DFT results

When a (010)-oriented Lu2Se3 surface (Immm) (film thickness 11.0 Å) is calculated with PBE0@PBE, the calculated smallest direct gap is 3.192 eV. We ran DFT (PBE) on the (0001) surface of SnO2 (P3221) (8.5 Å film) and found that its calculated smallest direct gap is 1.837 eV. Experiment gives bulk SnO2 (tetragonal, P42/mnm) a band gap of 3.6 eV. We ran PBE+D3(BJ)+SOC on zincblende MgSe and found that its calculated smallest direct gap is 2.547 eV. In experiments on it, the band gap is 4.0 eV (zincblende). We ran HSE06@PBE on a (11-20)-oriented AlBN2 surface (R3m) (film thickness 7.2 Å) and found that its calculated smallest direct gap is 3.546 eV. We ran HSE06@PBE on HfSiO4 (P2_1/c) and found that its calculated smallest direct gap is 4.942 eV. When a film, in (110) orientation, of ZnCuO2 (t_film ≈ 8 Å, surface ∥ parent {110}_tet) is calculated with optB88-vdW (remark: doubtful: the gap is so narrow that the bands may be crossed or inverted), the calculated smallest direct gap is 0.202 eV. When a (11-20)-oriented GeSi2 surface (P-3m1) (7.8 Å slab, dangling bonds saturated with H) is calculated with DFT (PBE), the calculated smallest direct gap is 1.201 eV. When a film, in (110) orientation, of InP (approximately 8 Å thick, with As on the outermost P sites) is calculated with hybrid DFT (HSE06), the calculated smallest direct gap is 1.739 eV. When the (11-20) surface of HgZnO2 (P3m1) (6.8 Å film) is calculated with PBE0+D3(BJ), the calculated smallest direct gap is 3.078 eV. When a (101)-oriented Bi2O2Se surface (I4/mmm) (film thickness 7.5 Å) is calculated with DFT (PBEsol), the calculated smallest direct gap is 1.728 eV. When the (0001) surface of InGaO3 (R-3) (18.8 Å film) is calculated with PBE+D3, the calculated smallest direct gap is 1.701 eV. As measured, bulk InGaO3 (β-Ga2O3 type, C2/m) has a band gap of 3.3 eV (approximate). When a (100)-oriented ordered GaP0.4As0.6 surface (Imm2) (film thickness 3.9 Å) is calculated with DFT (r2SCAN), the calculated smallest direct gap is 2.011 eV. Experimentally, bulk GaP0.4As0.6 (alloy, F-43m) has a band gap of 1.91 eV (300 K).